First-principles data

Calculations on cubic NaTaO3 (Pm-3m, no. 221) with r2SCAN+rVV10, averaged at 300 K yield a direction-averaged hole mass of 1.932 mₑ. With PBEsol, we obtain for SrNi4Ga (P-6m2) a crystal density of 7.49 g/cm3 and a DOS(E_F) of 0.85 per eV per atom. Calculations on ZnHfF6 (R-3, no. 148) with r2SCAN yield a volume per atom of 14 Å³/atom. Calculations on In10Pb3Te3 (I4/mmm, no. 139) with r2SCAN+rVV10 yield a volume per atom of 29 Å³/atom. With PBE, we obtain for ZrGa2 (Fd-3m, no. 227) a net magnetic moment μ of 0.0 μB/atom. With r2SCAN+rVV10, we obtain for defect chalcopyrite HgGa2S4 (remark: without LO-TO splitting) a highest phonon wavenumber at q = 0 (without LO–TO splitting) of 371 cm⁻¹. Calculations on W2B7 (P-3m1, no. 164) with time-dependent LDA yield an energy of the dominant peak in the electron energy-loss spectrum from time-dependent DFT of 26.3 eV. With r2SCAN+rVV10, we obtain for KNaSb2S4 (C2) a calculated minimum vertical gap between the valence and conduction bands of 1.52 eV. With r2SCAN+rVV10, we obtain for Th2AsPo5 (Amm2, no. 38) a net magnetic moment μ of 0.0 μB/atom. Calculations on ordered Cs0.5Rb0.5PdTe2 (R-3m, no. 166) with r2SCAN+rVV10 yield a heat of formation of -0.5 eV/atom. Calculations on Ac4As3Br (Pm-3m, no. 221) with r2SCAN+rVV10 yield a heat of formation of -1.7 eV/atom. Calculations on NaMnBi (Cmcm, no. 63) with r2SCAN+rVV10 yield an electron effective mass m* of 0.85 mₑ. With r2SCANh, we obtain for Li3HgCd2Sb3 (I-4m2, no. 119) a calculated energy gap of 0.6 eV. Calculations on YSbO3 (P21/c) with HSE06 yield a calculated energy gap of 3.0 eV. With r2SCAN, we obtain for Nb2Pd2Ga (I4/mmm, no. 139) a crystal density of 9.84 g/cm3, a cohesive energy of 5.19 eV/atom and a DOS(E_F) of 0.43 per eV per atom. With r2SCAN, we obtain for Zr4BN3 (Pm-3m) an intrinsic resistivity at 300 K of 24 μΩ·cm. Calculations on K2Pb2O3 (I213, no. 199) with r2SCAN+rVV10 yield a net magnetic moment μ of 0.0 μB/atom. Calculations on CsCdIn2 (Cmcm) with r2SCAN+rVV10, for the best-conducting or the mean polarisation yield a lowest plasmon excitation energy (polarization-averaged or polarized along the best-conducting direction) of 7.51 eV. With r2SCAN+rVV10, we obtain for La2OSeF2 (R-3m, no. 166) a heat of formation of -3.8 eV/atom. Calculations on ZrVO3(PO4) (R-3) with r2SCAN, of the electrons alone, at long wavelengths yield a refr. index of 1.847 and an optical birefringence of 0.008. When CaSi (Cmcm) is measured, the formation enthalpy is -99.21 kJ/mol (powder, 298 K, Knudsen effusion mass spectrometry and microbalance). With PBE, we obtain for CrB-type CaSi a heat of formation of -0.5 eV/atom. Calculations on NaLiNiH5 (Pmmm, no. 47) with r2SCAN yield a net magnetic moment μ of 0.0 μB/atom. Calculations on AgGaSiTe4 (I-4, no. 82) with HSE06 yield a calculated energy gap of 2.0 eV. With at 0 K, r2SCAN, we obtain for RbBrClF (P4mm) a maximum clamped Pockels coefficient r^S of 9.97 pm/V, a n³r^S in the optimum orientation of 77.7 pm/V and a maximum clamped n³r/ε (ε along the applied field) of 5.57 pm/V. With PBE, we obtain for SrBiI (P4/nmm, no. 129) (wavelength: 633, thickness: 10) a lowest plasma energy ħω_p over all polarisations of 0.42 eV, a width of the transparency window above the lowest plasmon of 0.00 eV, a reflectivity at 633 nm of 60 %, a plasmonic figure of merit −ε′/ε″ at 633 nm of 0.00, a CIELAB L* of 65 and an a* (CIE 1976 L*a*b*) of 28. With r2SCAN+rVV10, we obtain for glaserite-type Tl2MoO4 a heat of formation of -1.7 eV/atom. Calculations on CuGaCl4 (P-42c, no. 112) with rev-vdW-DF2 yield a heat of formation of -1.0 eV/atom. With HSE06, we obtain for Li3Ba2F7 (P-421m, no. 113) a calculated minimum vertical gap between the valence and conduction bands of 8.70 eV. Calculations on Fr4CdP2 (P63/mmc, no. 194) with r2SCAN+rVV10 yield a heat of formation of -0.3 eV/atom. Calculations on Na4Sn3O8 (P4132, no. 213) with r2SCAN yield a crystal density of 4.91 g/cm3, an energy relative to competing phases of 30 meV per atom and a cohesive energy of 4.34 eV/atom. Calculations on Ba2ZnSe3 (Pnma, no. 62) with Pollmann-Büttner model on r2SCAN+rVV10, with the ions' screening yield an E_b (direct exciton, electronic + ionic screening) of 0.0610 eV and a direct exciton radius including ionic screening of 11.4 angstrom. With r2SCAN+rVV10, we obtain for Ca3MgSi2 (Pmn21, no. 31) an electron density-of-states effective mass of 0.58 mₑ, an electron effective mass in the lightest direction of 0.19 mₑ, a m*_e along the heaviest axis of 1.09 mₑ, a CB to CB+1 separation ΔE at the CBM k-point of 0.33 eV, a hole DOS mass of 0.63 mₑ and a lowest hole effective mass in any crystal direction of 0.20 mₑ.